crystal & space group & system & method & remark & mean atomic volume [Å³/atom] & experiment \\
\hline
TiV$_{2}$NbSi$_{8}$ & Pmm2, #25 & - & r²SCAN & - & 13.7 & - \\
Ru2AuGa & P4/mmm & - & LAK & - & 15.4 & - \\
KLaIrO$_{4}$ & I4mm, #107 & +1.5% (110) biaxial strain & SevenNet-l3i5 (machine-learned potential) & - & 14.5 & - \\
GeSi$_{5}$ & P3m1, #156 & - & PET-OMat-S (machine-learned potential) & - & 20.9 & - \\
Al2PSb & P-4m2 & Pm order with 67% unlike pairs & SevenNet-0+D3(BJ) (machine-learned potential) & - & 24.0 & - \\
fluorite-type cobalt disilicide & Fm$\bar{3}$m, #225 & - & r²SCAN & - & 12.5 & volume = 12.87 Å³/atom (diffraction) \\
bcc elemental iron & - & - & GGA-PBE & - & 11.4 & volume = 11.77 Å³/atom (300 K, diffraction) \\
RhNiCuAl & P4mm, #99 & - & GGA-PBEsol & - & 12.2 & - \\
CuGaSe2 & Pmn21 & - & PET-MAD-S 1.6 (machine-learned potential) & - & 22.1 & CuGaSe2 (I-42d): volume = 21.76 Å³/atom (293 K, diffraction) \\
alpha-manganese monotelluride & P6$_{3}$/mmc, #194 & - & GGA-PBE & doubtful & 23.8 & volume = 24.89 Å³/atom (diffraction) \\
PbFCl-type PrOCl & P4/nmm & - & GGA-PBE & - & 18.9 & volume = 18.63 Å³/atom (diffraction) \\
CrMnTe2 & P-3m1 & - & SevenNet-l3i5 (machine-learned potential) & - & 22.6 & - \\
LiPd & P-6m2 & - & MACE-MPA-0 (machine-learned potential) & - & 14.4 & volume = 13.76 Å³/atom (diffraction) \\
Na$_{3}$CuO$_{3}$ & P4$_{2}$/mnm, #136 & - & SevenNet-l3i5 (machine-learned potential) & - & 13.7 & Na3CuO3 (Cmce): volume = 12.85 Å³/atom (diffraction) \\
ordered Cd$_{0.5}$Zn$_{0.5}$Te & P3m1, #156 & - & r²SCAN & - & 31.6 & - \\
TiSn$_{3}$O$_{6}$ & P4/mmm, #123 & - & DFT-LDA & - & 12.4 & - \\
2H-AuAlO$_{2}$ & - & - & SevenNet-0 (machine-learned potential) & - & 11.5 & - \\
Sn2S3Se & P3m1 & - & PET-OMat-S+D3(BJ) (machine-learned potential) & - & 23.5 & - \\
GeSi$_{3}$C$_{3}$Sn & P3m1, #156 & under 1.5 GPa pressure & GFN1-xTB (tight binding) & - & 14.0 & - \\
wurtzite gallium mononitride & - & +3% (11$\bar{2}$0) biaxial strain & SCAN & - & 11.9 & unstrained GaN (P63mc): volume = 11.52 Å³/atom (diffraction) \\
orthorhombic tridymite (SiO2) & C2221 & -0.8% uniaxial strain along [100] & SevenNet-l3i5+D3(BJ) (machine-learned potential) & - & 14.5 & unstrained SiO2 (C2221): volume = 15.08 Å³/atom (diffraction) \\
KCaVO4 & Cmcm & - & PBE+U & - & 15.8 & - \\
Sr2HfTiO6 & P4/mmm & at 6 GPa & r²SCAN & - & 12.6 & - \\
rocksalt titanium(IV) carbide & Fm$\bar{3}$m, #225 & - & rev-vdW-DF2 & - & 10.1 & volume = 10.13 Å³/atom (diffraction) \\